Within r2SCAN meta-GGA, Sc4Mn2Ga3C3 (C2/c) is found to have a magnetic moment of 0.00 μB/atom.
CrAu3 (Pm-3m) was studied in r2SCAN meta-GGA, where its magnetic moment equals 1.15 μB/atom.
YCo4Al (F-43m) was studied in r2SCAN meta-GGA, where its magnetic moment equals 1.02 μB/atom. When YCo4Al (alloy, P6/mmm) is measured, the saturation moment per atom is 0.7 μB (4 K, magnetisation to 9 T).
Within r2SCAN meta-GGA, tetragonal CrMnFe (I4mm) is found to have a magnetic moment of 1.17 μB/atom.
Cu3CoO6 (Cmmm) was studied in r²SCAN+U, where its magnetic moment equals 0.12 μB/atom.
Within r²SCAN+U, Ag2NiPdF6 (P-1) is found to have a magnetic moment of 0.20 μB/atom.
Within r2SCAN meta-GGA, La2FeGe4 (Amm2) is found to have a magnetic moment of 0.00 μB/atom.
Within r²SCAN+rVV10, V7Se12 (C2/m) is found to have a magnetic moment of 0.00 μB/atom.